{"formula": "ScSbS4", "sg": "I-4", "xc": "r2SCAN+rVV10", "mean atomic volume [Å3/atom]": 28}
{"formula": "GeI3Rb", "sg": "No. 221", "xc": "r²SCAN", "mean atomic volume [Å3/atom]": 41, "experiment": "volume = 43.07 Å³/atom (diffraction)"}